Formula	Space group	Case	Functional	Remark	Result	expt.
PdNi4Cu4In3	P3m1	-	r2SCAN-L	-	density of states within about 0.4 eV of the Fermi level 0.533 states/eV per atom	-
Ga5AlN3As3	P3m1	-1.2% (0001) biaxial strain	GGA-PBEsol	-	density of states within about 0.4 eV of the Fermi level 0.149 states/eV per atom; energy relative to the unstrained cell 2.919 meV/atom; mean in-plane stress, positive in tension -2.350 GPa	-
Li3MgRh4Zn4	Cm	-	HSE	-	density of states within about 0.4 eV of the Fermi level 0.260 states/eV per atom	-
Sn3Ge12C	P3m1	-	HSE	-	density of states within about 0.4 eV of the Fermi level 0.074 states/eV per atom	-
Pt9LiAg2	P-3m1	-0.8% (0001) biaxial strain	r²SCAN	-	density of states within about 0.4 eV of the Fermi level 0.721 states/eV per atom; energy relative to the unstrained cell 2.297 meV/atom; mean in-plane stress, positive in tension -2.983 GPa	-
CrPd6In	P4/mmm	under uniaxial strain of +0.5% in the [100] direction	GGA-PBEsol	-	density of states within about 0.4 eV of the Fermi level 0.912 states/eV per atom; largest spin moment on one atom 2.767 μB; energy relative to the unstrained cell 0.109 meV/atom; uniaxial stress, positive in tension 0.472 GPa	-
Cu2HgO3	C2/m	-	optB88-vdW	-	density of states within about 0.4 eV of the Fermi level 0.524 states/eV per atom	-
Ti7Pb4	R-3m	-	EV93	-	density of states within about 0.4 eV of the Fermi level 1.027 states/eV per atom	-
Ag8In3Sn	R3m	on the lattice of Cu8In3Sn	r²SCAN	-	density of states within about 0.4 eV of the Fermi level 0.200 states/eV per atom	-
hexagonal Laves phase Mn2Co3Ge	P63/mmc	-	HSE	-	density of states within about 0.4 eV of the Fermi level 0.316 states/eV per atom; spin polarisation near the Fermi level -14.55 %; largest spin moment on one atom 4.185 μB	-
Fe4Ge	I4/m	parallel spins	BEEF-vdW	-	density of states within about 0.4 eV of the Fermi level 0.775 states/eV per atom; spin polarisation near the Fermi level -4.78 %; largest spin moment on one atom 2.142 μB	-
TaSn3S6Se2	Pm	-	DFT-LDA	doubtful: the average over energy may be far from the value at the Fermi level itself, and can even change the other way	density of states within about 0.4 eV of the Fermi level 0.183 states/eV per atom	-
La8W2Te4SeS	C2/m	in the La8Sb2Te4SeS lattice	optB88-vdW	-	density of states within about 0.4 eV of the Fermi level 0.794 states/eV per atom	-
HfZr3Co4Pt4In4	P-43m	↑↑↓↓ spin order	mBEEF	-	density of states within about 0.4 eV of the Fermi level 0.266 states/eV per atom; largest spin moment on one atom 1.783 μB	-
Y9In3O2	P-3m1	-	GGA-PBEsol	-	density of states within about 0.4 eV of the Fermi level 0.771 states/eV per atom	-
Ba3Sr3Zn2CdIn3	Imm2	-	r²SCAN	-	density of states within about 0.4 eV of the Fermi level 0.704 states/eV per atom	-
Ta2V2Cr7FeMo4	I-42m	-	HLE17	doubtful	density of states within about 0.4 eV of the Fermi level 0.993 states/eV per atom; spin polarisation near the Fermi level 4.45 %; largest spin moment on one atom 3.751 μB	-
EuNi4Sb2	I4/mcm	-	HSE	-	density of states within about 0.4 eV of the Fermi level 0.448 states/eV per atom; spin polarisation near the Fermi level 5.37 %; largest spin moment on one atom 6.933 μB	-
TaPb2	Fddd	+3% [010] uniaxial strain, lateral dimensions fixed	GGA-PBEsol	-	density of states within about 0.4 eV of the Fermi level 0.563 states/eV per atom; energy relative to the unstrained cell 10.90 meV/atom; uniaxial stress, positive in tension 4.624 GPa	-
ZrMn6Ge6	P6/mmm	spins parallel	HISS	-	density of states within about 0.4 eV of the Fermi level 0.323 states/eV per atom; largest spin moment on one atom 2.925 μB	ZrMn6Ge6 (P6/mmm): ordered moment = 2.06 μB (for Mn, 300 K, neutron powder diffraction)
Mg6Zn4CdSi	Cmmm	-	vdW-DF-cx	doubtful	density of states within about 0.4 eV of the Fermi level 0.313 states/eV per atom	-
La4CuO7	C2/m	10 GPa	WC	-	density of states within about 0.4 eV of the Fermi level 0.060 states/eV per atom	-
Ba4Sr6PdRh	Pmmm	-	GGA-PBEsol	-	density of states within about 0.4 eV of the Fermi level 1.043 states/eV per atom	-
Nb2TiMoSe8	Pmm2	-	SCAN	-	density of states within about 0.4 eV of the Fermi level 0.608 states/eV per atom	-